PBEsol predicts that LiHg2BSe4 (I-4, no. 82) has a lowest optical phonon frequency at Γ (imaginary shown as negative) of 28.05 cm-1.
HSE06 predicts that BeCu2Cl4 (I-42m, no. 121) has a computed electronic band gap of 3.96 eV.
SCAN+rVV10 predicts that YAgTe2 (P-421m, no. 113) has an atomic volume of 29.2 Å³ per atom.
r²SCAN predicts that Al5P2AsSb2 (R3m, no. 160) (-2% biaxial strain in the (0001) plane) has an atomic volume of 23.6 Å³ per atom.
r²SCAN gives Mg2GaSbN4 (Pmn21, no. 31) a static dielectric constant ε_0 of 9.1.
PBEsol gives Sr2Ca (I4/mmm) an E_f of 0.01 eV atom⁻¹.
HSE06+D3(BJ) gives Cu2SiO3 (Cmc21) a computed E_g (direct) of 2.874 eV.
LDA predicts that Co2AgSi2 (P4/mbm, no. 127) (on the lattice of Co2CuSi2) has a near-Fermi-level density of states (DOS, window half-width ≈ 0.2 eV) of 0.286 states/eV per atom.
r2SCAN+rVV10 gives Cs2NiF5 (P4/mmm, no. 123) an E_f of -2.65 eV atom⁻¹.
r²SCAN gives AlIn3N4 (P-43m, no. 215) a lowest optical phonon frequency at Γ (imaginary shown as negative) of 123.3 cm-1.
PBEsol predicts that Na2SrPbBr6 (R3, no. 146) (on the lattice of Na2SrPbCl6) (remark: without LO-TO splitting) has a highest Γ-point phonon frequency of 228 cm-1.
r²SCAN gives ScRhZn4 (F-43m) a unit-cell parameter a of 7.007 Å, a mass density of 7.903 g/cm^3, an avg. NN distance r_NN of 2.610 Å, a minimum first-shell distance around Sc of 2.907 Å and a first-shell Sc bond distance (max.) of 3.034 Å.
LDA gives CsRbAuBi (Ama2) an atomic volume of 38.2 Å³ per atom.
r²SCAN predicts that Pb4SSe2Te (R3m, no. 160) has an E_f of -0.63 eV atom⁻¹.
OFR2 predicts that Sn2Si2Ge (R3m, no. 160) (-2.4% uniaxial strain along [0001], other dimensions held) has a near-Fermi-level density of states (DOS, window half-width ≈ 0.2 eV) of 0.034 states/eV per atom.
PET-OMat-S+D3(BJ) (machine-learned potential) gives CsBaAs (P4/nmm, no. 129) a C44 of 3.97 GPa, a ν_H of 0.335, a polycrystalline longitudinal sound velocity of 2.453 km/s, a S-wave velocity of the polycrystalline material of 1.223 km/s and an elastic Debye temperature θ_D of 114.5 K.
r²SCAN gives Ba2PbF6 (Immm, no. 71) an E_f of -3.64 eV atom⁻¹.
PBEsol predicts that Hf2ZrIn3 (Cmmm, no. 65) has an E_f of -0.28 eV atom⁻¹.
HSE06+D3(BJ) gives HfZrTiS6 (Cm, no. 8) a B_0 of 47 GPa.
HSE06 gives HfZrO4 (HZO) (I-4m2, no. 119) (-1.5% biaxial strain in the (001) plane) a computed electronic band gap of 5.91 eV.
optB88-vdW predicts that PtTe (R3m, no. 160) has a near-Fermi-level density of states (DOS, window half-width ≈ 0.2 eV) of 0.484 states/eV per atom.
PET-OMat-S+D3(BJ) (machine-learned potential) gives SrNb2O6 (strontium metaniobate) (P-31m, no. 162) an atomic volume of 14.6 Å³ per atom. Experiment gives SrNb2O6 (P21/c) a volume of 13.18 Å³/atom (diffraction).
PET-OMat-S (machine-learned potential) gives SrMg2PAs (P3m1, no. 156) a G_H of 36.98 GPa, an aggregate Young's modulus Y (VRH) of 89.04 GPa, a C11 of 99.75 GPa, a C12 of 29.59 GPa, a C13 of 26.64 GPa and a C33 of 87.10 GPa.
r²SCAN gives ZnMoO4 (I41/a) a ⟨ε_∞⟩ of 4.896, a long-wavelength refractive index n_∞ averaged over polarisation directions of 2.213 and a birefringence (n_e − n_o) of -0.186.